1. CoCu2 (space group #164): PBE net moment 0.5 μB per atom
2. In2GaSeS3 (space group P3m1), at 1.5 GPa: PBE+D3(BJ) lattice constant a 3.903 Å, lattice constant c 12.59 Å, density 4.745 g/cm³, mean distance to the nearest neighbour 2.468 Å, shortest distance from In to its first shell of neighbours 2.514 Å, longest distance from In to its first shell of neighbours 2.772 Å
3. YInN2 (space group #115): PBEsol density 5.779 g/cm³, mean distance to the nearest neighbour 2.202 Å, lattice constant a 3.653 Å, lattice constant c 4.989 Å, mean distance from the In site to its 4 nearest neighbours 2.192 Å
4. CsGaBrF2 (space group #44): PBE energy of formation -2.1 eV per atom
5. fluorite-type Al2Cu (space group Fm-3m): PBE elastic constant C44 61.28 GPa, Poisson's ratio (Hill average) 0.262, longitudinal speed of sound in a polycrystal 6.437 km/s, transverse speed of sound in a polycrystal 3.657 km/s, elastic Debye temperature 478.4 K [expt.: Al2Cu (I4/mcm): Poisson's ratio = 0.34, Debye temperature = 402 K (single crystal, from elastic constants, pulse-echo-overlap elastic constants at 4.2 K)]
6. RhBi2 (space group #14), +1.5% (001) biaxial strain: SevenNet-0 (machine-learned potential) energy relative to the unstrained cell 3.089 meV/atom, mean in-plane stress, positive in tension 1.296 GPa
7. FeCuIr4Se8 (space group #216), +1% strain applied along the [001] axis: LDA (remark: not the ground state) net moment 0.3 μB per atom
8. ScNi5 (space group #191), -0.8% strain applied along the [0001] axis: RPBE density of states within about 0.2 eV of the Fermi level 0.966 states/eV per atom, spin polarisation near the Fermi level -39.20 %, largest spin moment on one atom 0.412 μB, energy relative to the unstrained cell 0.755 meV/atom, uniaxial stress, positive in tension -2.086 GPa
9. CsCl-type rhodium aluminide: PBE bulk modulus 196 GPa
10. AlTaSe4 (space group P-6m2), at 0.5 GPa: optB88-vdW theoretical band gap 0.0 eV
11. Pd3Ni3GeSi2 (space group #6), [100] axis strained by +3%, remaining dimensions unchanged: PBEsol mean distance to the nearest neighbour 2.365 Å, shortest distance from Ni to its first shell of neighbours 2.295 Å, longest distance from Ni to its first shell of neighbours 2.871 Å
12. ScNiAs (space group #216): PBEsol lowest optical phonon at the zone centre (negative if imaginary) 216.5 cm⁻¹, mean electronic relative permittivity 17.42, long-wavelength refractive index (mean over directions) 4.174, birefringence (extraordinary less ordinary index) 0.000
13. NaLi3H4 (space group #47), +1.5% (100) biaxial strain: PBE lowest optical phonon at the zone centre (negative if imaginary) 161.8 cm⁻¹, mean electronic relative permittivity 3.804, long-wavelength refractive index (mean over directions) 1.950
14. NaVAs2O7 (space group #5): PBE+U net moment 0.2 μB per atom
15. ZrVN2 (space group #123): MACE-MPA-0 (machine-learned potential) (remark: not the ground state) energy of formation -1.3 eV per atom
16. CoPdSi2 (space group #4), +0.8% (001) biaxial strain: PBE longest distance from Co to its first shell of neighbours 2.924 Å, strain normal to the (001) plane -0.998 %
17. RhPtPb4 (space group #97), strained +2.25% in shear between [001] and [110]: PBE mean distance to the nearest neighbour 2.963 Å, shortest distance from Pb to its first shell of neighbours 2.961 Å, longest distance from Pb to its first shell of neighbours 3.753 Å
18. Al4P3As (space group #121), -1% (001) biaxial strain: PBEsol static permittivity 11
19. LuTaO4 (space group Pmn21): SevenNet-0 (machine-learned potential) (remark: without LO-TO splitting) top optical phonon 949 cm⁻¹
20. Li2Sn2C3 (space group #160): SevenNet-l3i5 (machine-learned potential) bulk modulus 83 GPa
21. Al4AsPSb2 (space group #6): PBE shortest distance from As to its first shell of neighbours 2.479 Å, longest distance from As to its first shell of neighbours 2.518 Å
22. 10H-zinc sulfide, +1.6% biaxial strain in (10-10), no Poisson relaxation: LDA theoretical smallest direct gap 1.754 eV [expt.: unstrained ZnS (β, F-43m): band gap = 3.6 eV (0 K)]
23. wurtzite aluminum phosphide, at 1 GPa: r2SCAN+D3(BJ) static permittivity 9 [expt.: AlP (zincblende, F-43m) at ambient pressure: static permittivity = 9.8 (298 K)]
24. MgZn5O6 (space group #156), -3% (10-10) biaxial strain: PBEsol volume 12 Å³ per atom
25. β-beryllium oxide: r2SCAN (remark: doubtful: it includes the strain energy of another functional's geometry) energy relative to the wurtzite structure 15.93 meV/atom
26. Hg2SnSe2Te (space group #44): PET-MAD-S 1.6 (machine-learned potential) volume 27 Å³ per atom
27. MnZnO2 (space group #8): rigid-ion Morse (force field) (remark: doubtful: it relaxed to a cell whose proportions differ from the given one's by over 8%) shear modulus (Hill average) 27.30 GPa, Young's modulus (Hill average) 75.76 GPa, Poisson's ratio (Hill average) 0.388, longitudinal speed of sound in a polycrystal 5.466 km/s, transverse speed of sound in a polycrystal 2.342 km/s, elastic Debye temperature 337.7 K
28. Mg2Zn3O5 (space group Imm2), +3% biaxial strain in the (010) plane: PBEsol energy relative to the unstrained cell 14.66 meV/atom, mean in-plane stress, positive in tension 6.757 GPa
29. MoReS3Se (space group P3m1): PBE+D3(BJ) energy of formation -0.6 eV per atom
30. MnFe2 (space group #164), -2% (0001) biaxial strain: PBEsol volume 10 Å³ per atom
31. TaNbW2C2N2 (space group Pmm2), +4.5% biaxial strain in the (001) plane: r2SCAN longest distance from Ta to its first shell of neighbours 2.295 Å, strain normal to the (001) plane -2.118 %
32. LiMnPO4 (space group Pnma), +1.5% uniaxial strain along [001]: r2SCAN (remark: not the ground state) largest spin moment on one atom 4.576 μB [expt.: unstrained LiMnPO4 (olivine, Pnma): ordered moment = 5.2 μB (for Mn, neutron diffraction)]